Calculated properties

FeMoNi2 (space group #123)
functional: r²SCAN
electronic DOS in a window of about ±0.2 eV centered on the Fermi energy: 0.655 states/eV per atom
average Fermi velocity: 3.954 10⁵ m/s
spin polarisation in the vicinity of the Fermi level: -12.96 %
maximum site-projected spin moment: 3.013 μ_B

body-centered cubic molybdenum
functional: GGA-PBEsol
electronic DOS in a window of about ±0.2 eV centered on the Fermi energy: 0.621 states/eV per atom
average Fermi velocity: 8.054 10⁵ m/s
Hill shear modulus: 129.3 GPa
isotropic Young's modulus in the Voigt–Reuss–Hill (VRH) scheme: 336.4 GPa
elastic tensor component C11: 501.0 GPa
elastic tensor component C12: 172.7 GPa
measured: shear modulus = 125.1 GPa (ultrasonic interferometry), Young's modulus = 324 GPa (wire), C11 = 441 GPa (cubic, single crystal, 298 K, adiabatic), C12 = 163 GPa (body-centered cubic, quoted earlier experiment)